Computed values

r2SCAN run on InAlBP3 (Imm2), (010) slab, 3.7 Å film finished: surface energy γ = 0.61 J/m²
PBEsol run on YHOS (P2_1/m), Zr-for-Y substitution, 1 in 8 (remark: doubtful: the moment doesn't fit the electron count, so bands are partly filled on this k-mesh) finished: net μ_spin per cell = 0.501 Bohr magnetons, maximum spin magnetic moment on a single atom = 0.181 Bohr magnetons
HSE06 run on TaNi2Al5 (I4/mmm), (100) surface, 5.9 Å film finished: density of states within about 0.2 eV of the Fermi energy = 0.291 states/eV per atom
LDA run on NiSn, thin film exposing the (11-20) face, about 14 Å thick, with Ge for the outermost Sn finished: density of states within about 0.2 eV of the Fermi energy = 0.571 states/eV per atom
mBEEF run on TaMnGe (P-62m) finished: density of states within about 0.4 eV of the Fermi energy = 0.718 states/eV per atom, near-EF spin polarization = -24.62 %, maximum spin magnetic moment on a single atom = 3.032 Bohr magnetons
vdW-DF2 run on BiO2 (C2/c), (001) slab, 14.6 Å film finished: theoretical band gap Eg = 0.00 eV; vs measured: bulk BiO2 (monoclinic, C2/c): optical gap = 2.0 eV (powder, UV-Vis diffuse reflectance)
PBEsol run on Zr3Pt2NiGe3 (Imm2) finished: heat of formation = -0.95 eV atom⁻¹
PET-MAD-S 1.6 (machine-learned potential) run on Au2Zn3 (P-3m1), (0001) slab, 10.6 Å film finished: surface energy γ = 0.95 J/m²
HSE06 run on Tl2MnSnCl6 (R-3) (remark: not the ground state) finished: average volume per atom = 29.3 Å³ per atom
r2SCAN run on YInSe3 (P2_1/m), (010) slab, 8.3 Å film finished: EA = 4.20 eV
PBEsol run on CoPdNi5 (R3m) finished: heat of formation = 0.06 eV atom⁻¹
r2SCAN run on TiCu2Al (P2/m), neutral Al-on-Cu antisite (next to 4 Al, 6 Cu and 2 Ti), 36-atom cell finished: density of states within about 0.4 eV of the Fermi energy = 0.758 states/eV per atom
HSE06 run on Mn5Fe2Ni3 (P4/mmm) (remark: doubtful: the cells may be in different spin or electronic states, so their differences needn't come from the stated change) finished: density of states within about 0.2 eV of the Fermi energy = 0.199 states/eV per atom, near-EF spin polarization = 99.98 %
HSE06 run on LaRhGe2 (Cmcm) (remark: doubtful: it includes the strain energy of another functional's geometry) finished: heat of formation = -1.02 eV atom⁻¹
LDA run on MnF2 (Pbcn) finished: maximum spin magnetic moment on a single atom = 4.816 Bohr magnetons; vs measured: MnF2 (rutile, P42/mnm): ordered moment = 5 μB (for Mn)
SOGGA11 run on Hg2Zn3S4Se (I-4m2), neutral Se-on-Hg antisite, 30-atom cell finished: theoretical largest spacing between adjacent energy levels near the Fermi level = 1.300 eV, theoretical HOMO-LUMO gap = 1.300 eV
r²SCAN+SOC run on YRh5SnP2 (P4/mmm), Si-for-Sn substitution, 1 in 4 finished: density of states within about 0.4 eV of the Fermi energy = 0.396 states/eV per atom
r2SCAN run on Pd2AuTe6 (P-31m), neutral H interstitial defect, 27-atom cell (remark: doubtful: the cells may differ in a second way, such as a distortion that only some of them made, so their differences needn't come from the stated change) finished: density of states within about 0.4 eV of the Fermi energy = 0.475 states/eV per atom
LDA (VWN) run on 1T-PtSe2 finished: density of states within about 0.4 eV of the Fermi energy = 0.272 states/eV per atom
HSE06 run on ScSi2NbO8 (I-4), neutral F interstitial, 48-atom cell finished: theoretical HOMO-LUMO gap = 2.015 eV, net μ_spin per cell = 1 Bohr magnetons, maximum spin magnetic moment on a single atom = 0.560 Bohr magnetons
PET-MAD-S 1.6 (machine-learned potential) run on K2CuNbSe4 (Fddd), (100) slab, 4.3 Å film finished: surface energy γ = 0.94 J/m²
r²SCAN+D3(BJ) run on CdZn5SeTe5 (P3m1), neutral O interstitial, 48-atom cell finished: theoretical largest spacing between adjacent energy levels near the Fermi level = 1.534 eV, theoretical HOMO-LUMO gap = 1.534 eV
r2SCAN run on ZrNbRu2 (P4/mmm) finished: lattice parameter a = 3.191 Å, c-axis length = 6.480 Å
optB88-vdW run on In4Al2N5As (Cm) finished: density of states within about 0.4 eV of the Fermi energy = 0.077 states/eV per atom
RS-DDH run on chalcopyrite AgAlS2 (I-42d), Na-for-Al substitution, 6.25% Na (remark: doubtful: the k-mesh, or the interpolation on it, may be too coarse) finished: theoretical largest spacing between adjacent energy levels near the Fermi level = 2.687 eV; vs measured: AgAlS2 (I-42d): band gap = 3.19 eV (the energy of the direct band-edge exciton, at 300 K, by thermoreflectance spectroscopy, on a single crystal)
r2SCAN run on Ir3Si (I4/mcm) finished: lattice parameter a = 5.244 Å, c-axis length = 7.978 Å; vs measured: a = 5.222, c = 7.934 Å (SeTl type)
r2SCAN run on BaPtBiO6 (P312) finished: density of states within about 0.4 eV of the Fermi energy = 0.620 states/eV per atom
MACE-MPA-0 (machine-learned potential) run on LaCe3In2Ge4 (Amm2) finished: transverse sound velocity vt of the polycrystalline aggregate = 2.061 km/s, elastic Debye temperature θD = 233.7 K
HSE06 run on WCr2 (Fd-3m), neutral Cr vacancy, 24-atom cell, Cr-rich (remark: doubtful: it includes the strain energy of another functional's geometry) finished: formation energy = 0.83 eV
LDA run on K2NaSbO4 (I-4) (remark: doubtful: it includes the strain energy of another functional's geometry) finished: heat of formation = -1.82 eV atom⁻¹
r2SCAN run on TaW2Mo (Pmmm) finished: lattice parameter a = 3.195 Å, unit-cell parameter b = 4.503 Å, c-axis length = 4.535 Å
HSE06 run on Sc3FeC3 (Cmcm), Mo substituting for Fe, 1 in 4 finished: density of states within about 0.4 eV of the Fermi energy = 0.193 states/eV per atom, near-EF spin polarization = 46.56 %, net μ_spin per cell = 9.988 Bohr magnetons, maximum spin magnetic moment on a single atom = 2.835 Bohr magnetons